{"formula": "Y3Ir2Sn3", "sg": "Cmcm, No. 63", "xc": "DFT (r2SCAN)", "DOS(EF) [per eV per atom]": 0.48}
{"formula": "triclinic NaTiSi2O6", "xc": "r2SCAN+U", "shear modulus G [GPa]": 60.6, "Young's modulus E [GPa]": 155, "Poisson's ratio ν": 0.28, "crystal density [g/cm^3]": 3.35, "modulus of hydrostatic compression [GPa]": 116, "universal anisotropy": 0.63, "expt.": "NaTiSi2O6 (C2/c): bulk modulus = 115.9 GPa (single crystal, high-pressure single-crystal X-ray diffraction)"}